Computed values

compound & symmetry & case & theory & remark & result & experiment \\
\hline
iron(III) bromide & R$\bar{3}$ & - & DFT (LDA) & - & max. atomic spin moment m$_s$ 3.672 μ_B & ordered moment 4.9 μB (single crystal, for Fe, 4.8 K, single-crystal neutron diffraction) \\
V$_5$Ga$_2$As & Pbam & - & DFT-PBE & - & max. atomic spin moment m$_s$ 0.000 μ_B & - \\
CaB$_2$CrO$_6$ & R$\bar{3}$ & - & DFT-r2SCAN & - & max. atomic spin moment m$_s$ 2.180 μ_B & - \\
MgP$_2$Cr$_2$O$_{10}$ & P1 & - & DFT-PBE & - & max. atomic spin moment m$_s$ 2.032 μ_B & - \\
Eu$_2$FeAlF$_9$ & P2$_1$ & - & PBE+U & - & max. atomic spin moment m$_s$ 6.740 μ_B & - \\
RbFeHfF7 & Cmcm & - & DFT-r2SCAN & - & max. atomic spin moment m$_s$ 3.730 μ_B & - \\
NiPdPt$_2$Co$_4$O$_8$ & C2/m & - & DFT-PBE & doubtful & max. atomic spin moment m$_s$ 0.510 μ_B & - \\
Sc$_6$Co$_6$NiAl$_{16}$ & Fm$\bar{3}$m & - & DFT-PBE & - & max. atomic spin moment m$_s$ 0.000 μ_B & - \\
GdAgOSe & I4$_1$md & - & DFT-PBEsol & - & max. atomic spin moment m$_s$ 6.755 μ_B & - \\
Sr$_2$MnTi$_2$O$_7$ & P$\bar{4}$2$_1$m & - & DFT-r2SCAN & - & max. atomic spin moment m$_s$ 4.430 μ_B & - \\
La$_2$FeAlO$_6$ & P4/mmm & - & DFT-r2SCAN & doubtful & max. atomic spin moment m$_s$ 4.118 μ_B & - \\
Li$_2$FeP$_2$S$_6$ & P312 & (0001) biaxial strain, ε$_∥$ = +1.5%, ε$_⊥$ = 0 & DFT-PBEsol & - & max. atomic spin moment m$_s$ 3.237 μ_B; strain-induced change in total energy 3.252 meV atom⁻¹; mean biaxial stress (tension positive) 2.011 GPa & - \\
WTi$_3$O$_8$ & C2/m & (001) biaxial strain, ε$_∥$ = +2%, ε$_⊥$ = 0 & DFT-r2SCAN & - & max. atomic spin moment m$_s$ 0.958 μ_B; strain-induced change in total energy 13.15 meV atom⁻¹; mean biaxial stress (tension positive) 10.00 GPa & - \\
CsRb$_3$Co$_2$O$_5$ & C2/c & - & DFT-r2SCAN & - & max. atomic spin moment m$_s$ 2.810 μ_B & - \\
Sr$_2$CrV$_2$O$_9$ & Cc & - & DFT-r2SCAN & - & max. atomic spin moment m$_s$ 1.050 μ_B & - \\
H2FeO2 & - & sheet, +1% biaxial strain in its plane & DFT (LDA) & - & max. atomic spin moment m$_s$ 3.586 μ_B & - \\